Calculated properties

Calculations on hexagonal Eu2O3 with HSE06 yield a net magnetic moment of 2.40 μB per atom.

With PBE, we obtain for CaCdO2 (space group P4/mmm) a lowest optical phonon at the zone centre (negative if imaginary) of -248.6 cm⁻¹.

Calculations on auricupride (AuCu3) with rSCAN yield a volume of 13.1 Å³ per atom. In experiments on AuCu3 (Pm-3m), the volume is 13.08 Å³/atom (diffraction).

Calculations on GeScGa3Te7 (space group #156) with r²SCAN+rVV10 yield a density of 6.088 g/cm³, a mean distance to the nearest neighbour of 2.795 Å, a lattice constant a of 4.050 Å, a lattice constant c of 23.43 Å and a mean distance from the Sc site to its 6 nearest neighbours of 2.922 Å.

With PBE, we obtain for Pd6Li6Zn2SnGe (space group #42) a formation energy of -0.43 eV per atom.

With PBEsol, we obtain for perovskite Ti3AlN (under biaxial strain of -0.75% in the (001) plane) a volume of 13.6 Å³ per atom.

With PBEsol, we obtain for Ti3Co2Al2 (space group #12) (under biaxial strain of -0.75% in the (001) plane) a lattice constant a of 10.31 Å, a lattice constant b of 2.872 Å, a lattice constant c of 6.631 Å, a density of 5.477 g/cm³, a mean distance to the nearest neighbour of 2.496 Å and a shortest distance from Al to its first shell of neighbours of 2.458 Å.

With PBEsol, we obtain for Na2PO8Cl (space group #143) a formation energy of -1.05 eV per atom.

Calculations on Pd2Ni2SeSTe2 (space group P3m1) with revTPSS yield a density of states within about 0.2 eV of the Fermi level of 0.581 states/eV per atom.

Calculations on Co2CuAl2 (space group #166) (under biaxial strain of -3.6% in the (0001) plane) with PBE (remark: doubtful) yield a net magnetic moment of 0.48 μB per atom.

With PBEsol, we obtain for Zr2PbSiO8 (space group #119) ([001] axis strained by +2.4%, remaining dimensions unchanged) an energy relative to the unstrained cell of 8.415 meV/atom and a uniaxial stress, positive in tension of 8.929 GPa.

Calculations on cubic SrF2 (under biaxial strain of -0.75% in the (001) plane) with PBEsol yield a lowest optical phonon at the zone centre (negative if imaginary) of 221.7 cm⁻¹, a mean electronic relative permittivity of 2.288, a long-wavelength refractive index (mean over directions) of 1.512 and a birefringence (extraordinary less ordinary index) of 0.005. As measured, SrF2 (Fm-3m) has an electronic permittivity of 2.07 (on a single crystal). As measured, unstrained SrF2 (Fm-3m) has a refractive index of 1.442 (at 589 nm, 298 K).

With LDA, we obtain for KLi2BN2 (space group #139) (+1.5% equibiaxial strain in (110), other strain components zero) an energy relative to the unstrained cell of 2.246 meV/atom and a mean in-plane stress, positive in tension of 2.408 GPa.

Calculations on GeSnO4 (space group #65) (uniaxial strain ε = +3% along [010]) with LDA yield an energy relative to the unstrained cell of 11.26 meV/atom and a uniaxial stress, positive in tension of 11.17 GPa.

Calculations on NaVS2 (space group #12) (under biaxial strain of +4.5% in the (001) plane) with PBEsol yield a longest distance from S to its first shell of neighbours of 2.469 Å and a strain normal to the (001) plane of -3.383 %.

With PBEsol, we obtain for monoclinic HfO2 (6 GPa) (remark: without LO-TO splitting) a highest zone-center phonon frequency of 779 cm⁻¹. Experimentally, HfO2 (P21/c) at ambient pressure has a highest zone-centre phonon of 773 cm⁻¹ (Raman scattering).

Calculations on WSeS (space group #164) (uniaxial strain ε = +1.2% along [1-100]) with GFN1-xTB (tight binding) yield a mean electron effective mass of 0.55 electron masses.

With HSE06, we obtain for a sheet of RbF a calculated band gap of 6.19 eV.

Calculations on CdZn5Sb4 (space group P-42m) with PET-OMat-S (machine-learned potential) yield a formation energy of 0.11 eV per atom.

Calculations on rock-salt ScS (space group Fm-3m) (+2% biaxial strain in the (001) plane) with LDA (remark: without LO-TO splitting) yield a highest zone-center phonon frequency of 348 cm⁻¹.

Calculations on NaH6SO6F (space group #146) with PBEsol yield a volume of 8.1 Å³ per atom.

Calculations on SnSiC2 (space group P-4m2) (+1.6% uniaxial strain along [100]) with GW (G₀W₀@PBE) yield a calculated band gap of 1.67 eV.

With r2SCAN, we obtain for RuCoSi2 (space group #4) (under biaxial strain of -3% in the (001) plane) a net magnetic moment of 0.25 μB per atom.

Calculations on TiSn3S4Se4 (space group #156) (under biaxial strain of -1.5% in the (0001) plane) with PBE+D3(BJ) yield a strain normal to the (0001) plane of 1.102 %.